Formula & Symmetry & System & Functional & Remark & Result & experimental value \\
\hline
Ca2MgPt4Al3 & P-4m2 & neutral Ca vacancy, 40-atom cell & r2SCAN & - & mean outward shift of the defect site's first shell of neighbours -0.018 Å; largest shift of a host atom 0.095 Å & - \\
tetragonal PbAgSeF (100) & P4/nmm & 12.3 Å thick film & HSE06 & - & calculated smallest direct gap 2.198 eV & - \\
BeHg5Te6 & Cm & - & SevenNet-l3i5+D3(BJ) (machine-learned potential) & - & shear modulus (Hill average) 11.42 GPa; Young's modulus (Hill average) 31.39 GPa; Poisson's ratio (Hill average) 0.374; longitudinal speed of sound in a polycrystal 2.745 km/s; transverse speed of sound in a polycrystal 1.230 km/s; elastic Debye temperature 129.3 K & - \\
cubic CuRuYLa (110) & F-43m & 7.3 Å thick film & SevenNet-l3i5 (machine-learned potential) & - & surface energy 0.64 J/m2 & - \\
orthorhombic Ti2ScN2 (010) & Immm & 8.2 Å thick film & HSE06 & doubtful: it includes the strain energy of another functional's geometry & surface energy 1.82 J/m2 & - \\
trigonal HgCd2SSe2 (11-20) & P3m1 & 4.3 Å thick film & vdW-DF-cx & - & ionization energy 5.72 eV & - \\
tetragonal VMgGe (100) & P4/nmm & 5.7 Å thick film & TASK & doubtful & net moment 0.50 μB/atom & - \\
orthorhombic manganese monosulfide (MnS) & Cmc2_1 & - & PBEsol & - & calculated widest gap near the Fermi level 1.150 eV; calculated gap between filled and empty levels 1.150 eV & - \\
α-arsenic(III) telluride & C2/m & - & HSE06+D3 & - & volume 28.6 Å³/atom & volume 28.45 Å³/atom (diffraction) \\
tetragonal In2Ni6N & P4/mmm & neutral Ni monovacancy (13-fold site), 36-site supercell, all Δμ = 0 relative to the elemental phases & PBEsol & - & defect formation energy 0.75 eV & - \\
Zn3Pt & - & thin (100)-oriented layer, thickness ≈ 8 Å, Co substituted for the outermost Pt & PBEsol & - & work function 4.47 eV & - \\
monoclinic CrCoP2 (010) & P2_1/m & 6.1 Å thick film & LDA & - & density of states within about 0.2 eV of the Fermi level 0.945 states/eV per atom; spin polarisation near the Fermi level 8.22 %; largest spin moment on one atom 1.324 μB & - \\